Experiment gives Cs2PdCl4 (P4/mmm) a volume of 36.76 Å³/atom (diffraction). At the r2SCAN+rVV10 level, orthorhombic Cs2PdCl4 in Cmce shows a volume per atom of 31.4 Å³/atom.

At the r²SCAN level, orthorhombic PuCoC2 in Amm2 shows a volume per atom of 12.3 Å³/atom.

According to HSE, cubic Ra2AcBiO6 in Fm-3m has a volume per atom of 18.2 Å³/atom.

When W (Im-3m) is measured, the volume is 15.85 Å³/atom (298 K, diffraction). At the r²SCAN level, body-centered cubic W shows a volume per atom of 16.0 Å³/atom.

According to r2SCAN+rVV10, tetragonal Ba2AuBi in I4/mmm has a volume per atom of 35.8 Å³/atom.

According to r²SCAN, AcTaO4 in Cmc21 has a volume per atom of 14.2 Å³/atom.

According to r²SCAN, tetragonal NaTl3Se4 in P4/mcc has a volume per atom of 27.9 Å³/atom.

According to r2SCAN+rVV10, triclinic BrCl in P-1 has a volume per atom of 29.5 Å³/atom.

According to r²SCAN, cubic Ni21Ge2B6 in Fm-3m has a volume per atom of 9.6 Å³/atom.

According to r²SCAN, CaAgPb in P63/mmc has a volume per atom of 25.5 Å³/atom.

According to r²SCAN, rhombohedral Ca2Au6Zn11 in R-3m has a volume per atom of 16.9 Å³/atom.

At the r²SCAN level, RbReO4 in I41/a shows a volume per atom of 18.8 Å³/atom.